Calculated properties

[PET-OMat-S (machine-learned potential)] tetragonal Ag3 Ni3 Sn2 (space group P4mm, No. 99), at 10 GPa: cell volume per atom = 14.9 A^3/atom
[DFT (LDA)] tetragonal As3 Hf1 Se1 Zr1 (space group P4mm, No. 99), biaxial ε∥ = +2%, (110) plane: cell volume per atom = 18.9 A^3/atom
[rigid-ion Morse (force field)] SnSi2O6 (space group C222), +3% biaxial strain in the (100) plane: cell volume per atom = 17.3 A^3/atom
[PBE+D3(BJ)] rock salt silver monochloride, initial structure: rock salt: cell volume per atom = 21.2 A^3/atom; vs experimental value: volume 21.33 Å³/atom (diffraction)